Simulation summary

At the r²SCAN level, MgZn2-type Ni2U shows a magnetic moment of 0.47 Bohr magnetons per atom. As measured, Ni2U (P63/mmc) has a saturation moment per atom of 0.04 μB (MgZn2 type, 4.2 K).
According to HSE12, the (010) surface of Cr4Ni (space group Fmmm) (7.7 Å film) has a theoretical Eg of 0.00 eV.
At the MS-PBEl level, CrHfPt6 (space group P4/mmm) shows a density of states N(E) averaged over approximately EF ± 0.4 eV of 0.781 states/eV per atom, a spin polarisation near the Fermi level of 46.58 % and a largest on-site spin moment of 3.206 μB.
At the OFR2 level, ordered PtGe0.5Si0.5 (space group Pmc2_1) (remark: doubtful: it includes the strain energy of another functional's geometry) shows an enthalpy of formation of -0.56 eV/atom.
At the LDA level, an aluminum atom occupying a gallium lattice site (Al_Ga) (next to 4 Sb) in As2Ga7P2Sb3 (space group P1) (1 of 14 replaced) (remark: doubtful: it includes the strain energy of another functional's geometry) shows a substitution energy of 0.02 eV.
At the r²SCAN level, a 2D form of Co3NiO8 (space group R-3m) (layer number N = 1) (remark: doubtful: it includes the strain energy of another functional's geometry) shows an enthalpy of formation of -0.97 eV/atom.
At the GGA-PBEsol level, a thin (0001)-oriented layer of Ni2Sn3 (≈11 Å thick, Ni → Pd substitution at the outermost Ni sites) shows a WF of 4.07 eV.
According to PBEsol+D3, the (100) face of InKTe2 (space group I4/mcm) (slab thickness = 8.6 Å) (remark: doubtful: it includes the strain energy of another functional's geometry) has a γ_surf of 0.38 J m⁻².
According to HSE, a sulfur atom occupying an oxygen lattice site (S_O) (4-fold site) in orthorhombic LaO3Sc (1 of 24 replaced) has a substitution energy of 3.81 eV.
According to GGA-PBEsol, the (100) face of CdCsLiTe2 (space group I-4m2) (slab thickness = 6.9 Å) has a theoretical lowest direct bandgap of 1.340 eV.
At the mBEEF level, the (110) surface of TaPd2Zn (space group P4/mmm) (6.0 Å film) shows a density of states N(E) averaged over approximately EF ± 0.2 eV of 0.584 states/eV per atom.
According to MS-B86bl, a thin (010)-oriented layer of Al2Cu (around 8 Å thick, {110} surface in the parent cubic setting) has a WF of 4.17 eV.
At the r2SCAN+SOC level, a neutral zinc-on-gallium antisite defect (Zn_Ga) in Ga4IrZn (space group I4/mcm) (24-site supercell) shows a density of states N(E) averaged over approximately EF ± 0.4 eV of 0.404 states/eV per atom.
At the BEEF-vdW level, a neutral N interstitial in Cu2RhSe4 (space group P2/m) (28-atom cell) shows a density of states N(E) averaged over approximately EF ± 0.4 eV of 0.380 states/eV per atom.
According to HSE, Se substituting for Ge in GeSb2Te4 (space group R3m) (1 in 4) has a theoretical widest gap in the density of states around EF of 0.275 eV and a theoretical electronic gap between occupied and empty levels of 0.275 eV.
At the GGA-PBEsol level, a neutral Mg vacancy in MgSc2Sn (space group P4/mmm) (32-atom cell) shows a density of states N(E) averaged over approximately EF ± 0.4 eV of 0.969 states/eV per atom.
According to HSE, the (101) face of Fe2Mn5Ni3 (space group P4/mmm) (slab thickness = 11.2 Å) (remark: doubtful: the cells may be in different spin or electronic states, so their differences needn't come from the stated change) has a density of states N(E) averaged over approximately EF ± 0.2 eV of 0.157 states/eV per atom and a spin polarisation near the Fermi level of 43.73 %.
At the CAM-B3LYP level, ordered InAs0.5Sb0.5 (space group I-42d) shows a theoretical Eg of 2.27 eV. Measurements on InAs0.5Sb0.5 (alloy, zinc blende, F-43m) find a band gap of 0.11 eV (film, 5 K, magneto-infrared transmission).
According to GGA-PBEsol, a neutral native zinc interstitial (Zn_i) in BaSiSnSrZn2 (space group P3m1) (24-site supercell) has a density of states N(E) averaged over approximately EF ± 0.4 eV of 0.364 states/eV per atom.
At the r2SCAN+rVV10 level, a neutral copper-on-gallium antisite defect (Cu_Ga) (next to 6 Cu) in Cu3Ga2Hf2Ni (space group P3m1) (32-site supercell) shows a density of states N(E) averaged over approximately EF ± 0.4 eV of 0.440 states/eV per atom.
At the r²SCAN level, a gallium atom occupying a cadmium lattice site (Ga_Cd) (site 2 of 3) in Cd5HgO6 (space group C2/m) (1 of 15 replaced) shows a density of states N(E) averaged over approximately EF ± 0.4 eV of 0.038 states/eV per atom.
At the HSE level, Ta substituting for Os in Rb2OsF2Br4 (space group C2/m) (1 in 4) shows a theoretical widest gap in the density of states around EF of 1.083 eV, a theoretical electronic gap between occupied and empty levels of 1.080 eV, a total spin moment ms of the cell of 7 μB and a largest on-site spin moment of 1.194 μB.
At the optB86b-vdW level, chalcopyrite AgAlSe2 (space group I-42d) shows a V/N of 24.7 Å3/atom. In experiments on it, the volume is 23.83 Å³/atom (diffraction).
According to BEEF-vdW, a neutral Cu vacancy (site 3 of 3) in LaNi6Cu6 (space group C2/m) (26-atom cell, from the pure elements) (remark: doubtful: it includes the strain energy of another functional's geometry) has an energy of formation of 0.82 eV.
According to GGA-PBEsol, BiSSc2 (space group R-3m) (remark: without LO-TO splitting) has a top zone-centre optical mode of 318 cm-1.
At the r²SCAN level, the (10-10) surface of CuIn (space group P6/mmm) (15.3 Å film) shows a mean nearest-neighbour distance of 2.622 angstrom, a film thickness measured between the outermost atomic centers of 14.05 angstrom and a minimum nearest-neighbour distance of 2.547 angstrom.
At the optB88-vdW level, a neutral barium-on-indium antisite defect (Ba_In) in BaIn2S2Se2 (space group Cccm) (28-site supercell, all Δμ = 0 relative to the elemental phases) (remark: doubtful: it includes the strain energy of another functional's geometry) shows an energy of formation of -1.33 eV.
According to r²SCAN, a neutral copper vacancy defect (Vac_Cu) (site 1 of 4) in Cu9Pd2Pt (space group P4/mmm) (48-site supercell, all Δμ = 0 relative to the elemental phases) has an energy of formation of 1.37 eV.
At the r²SCAN level, the neutral hydrogen interstitial (H_i) in ClFeO2Sr (space group C2/m) (30-site supercell) (remark: not the ground state) shows a theoretical widest gap in the density of states around EF of 0.736 eV and a theoretical electronic gap between occupied and empty levels of 0.000 eV.
According to r2SCAN+rVV10, a lead atom occupying a sulfur lattice site (Pb_S) (site 3 of 3) in S3Ti (space group P2_1/m) (1 of 24 replaced) has a total spin moment ms of the cell of 1.99 μB and a largest on-site spin moment of 0.418 μB.
At the HSE level, a neutral manganese-on-hafnium antisite defect (Mn_Hf) in FeHf2Mn3 (space group R-3m) (24-site supercell) shows a spin polarisation near the Fermi level of -20.48 %, a total spin moment ms of the cell of 46.21 μB and a largest on-site spin moment of 3.754 μB.
According to r2SCAN+rVV10, a lead atom occupying an indium lattice site (Pb_In) (site 1 of 4) in ordered InSe0.75S0.25 (space group R3m) (1 of 16 replaced) (remark: doubtful: the moment doesn't fit the electron count, so bands are partly filled on this k-mesh) has a total spin moment ms of the cell of 0.742 μB and a largest on-site spin moment of 0.112 μB.